DFT results

When 2H-TaS2 is calculated with optB88-vdW, the mean atomic volume is 19.6 Å3/atom. In the lab, it shows a volume of 19.18 Å³/atom (diffraction). When chalcopyrite ZnSnAs2 [I-42d] (-0.75% biaxial strain in the (001) plane) is calculated with DFT (r2SCAN), the mean atomic volume is 25.1 Å3/atom. In experiments on unstrained ZnSnAs2 (I-42d), the volume is 25.04 Å³/atom (diffraction). We ran DFT (r2SCAN) on C1 Ge4 Si1 Sn4 [P1] (1 GPa) and found that its mean atomic volume is 23.6 Å3/atom. When Ag3 P1 S4 [P-43m] is calculated with MACE-MPA-0 (machine-learned potential), the mean atomic volume is 22.3 Å3/atom. As measured, Ag3 P1 S4 (Pmn21) has a volume of 21.32 Å³/atom (diffraction). When La4MoSbSe2 [P2/m] is calculated with HISS, the mean atomic volume is 30.9 Å3/atom. We ran DFT-PBEsol on Ni1 Pd4 [I4/mmm] and found that its mean atomic volume is 13.8 Å3/atom. We ran PET-OMat-S (machine-learned potential) on C4 Cr1 Ti1 V2 [R3m] (under biaxial strain of +1.5% in the (0001) plane) and found that its mean atomic volume is 9.3 Å3/atom. When InAl6P7 [R3m] (+2% uniaxial strain along [11-20]) is calculated with hybrid DFT (HSE06), the mean atomic volume is 21.4 Å3/atom. When Ba1 Br6 Si1 [Fm-3m] is calculated with DFT (r2SCAN), the mean atomic volume is 43.5 Å3/atom. We ran DFT-PBEsol on Ta2SnO6 [C2/c] (-2% uniaxial strain along [010]) and found that its mean atomic volume is 12.8 Å3/atom. Experiment gives unstrained Ta2SnO6 (Cc) a volume of 12.85 Å³/atom (diffraction). We ran DFT (r2SCAN) on Fe1 Te1 [P63/mmc] and found that its mean atomic volume is 20.0 Å3/atom. In experiments on it, the volume is 17.67 Å³/atom (diffraction). When Sc2AgZn [Pmma] is calculated with DFT-PBEsol, the mean atomic volume is 18.7 Å3/atom. We ran DFT-PBEsol on Pb6 Se5 Te1 [P-3m1] and found that its mean atomic volume is 29.2 Å3/atom. When Nb1 Ni3 Ti2 [Amm2] is calculated with DFT-PBEsol, the mean atomic volume is 13.3 Å3/atom. We ran DFT-PBEsol on La2 Ni3 Sb4 Zn1 [P-4m2] (+1% axial strain in the [110] direction) and found that its mean atomic volume is 20.4 Å3/atom. We ran r2SCAN+rVV10 on Cl6 Pd1 Ra1 [R-3m] and found that its mean atomic volume is 25.6 Å3/atom. We ran vdW-DF3-opt1 on B1 Hf4 P3 [Pm-3m] and found that its mean atomic volume is 16.7 Å3/atom. We ran rev-vdW-DF2 on Al2 Ca1 Sb1 [P4/mmm] and found that its mean atomic volume is 22.6 Å3/atom. When Mg2Hg2SSe3 [P3m1] is calculated with DFT (LDA), the mean atomic volume is 25.8 Å3/atom. When Bi4 Br3 Ca4 I1 O8 [Cm] (under biaxial strain of -1.5% in the (010) plane) is calculated with DFT-PBEsol, the mean atomic volume is 19.3 Å3/atom. When Ga1 Hf1 Ir2 [Fm-3m] is calculated with CHGNet 0.3.0 (machine-learned potential), the mean atomic volume is 16.0 Å3/atom. When Hf1 N2 Ti1 V2 [Pm] is calculated with SevenNet-l3i5 (machine-learned potential) (remark: doubtful: it relaxed to a cell whose proportions differ from the given one's by over 8%), the mean atomic volume is 12.1 Å3/atom. We ran DFT (LDA) on Ir1 Nb2 O8 Ru1 [Imm2] (under biaxial strain of +1% in the (001) plane) and found that its mean atomic volume is 11.0 Å3/atom. When In4GaP5 [I-4] is calculated with DFT-PBEsol, the mean atomic volume is 24.2 Å3/atom.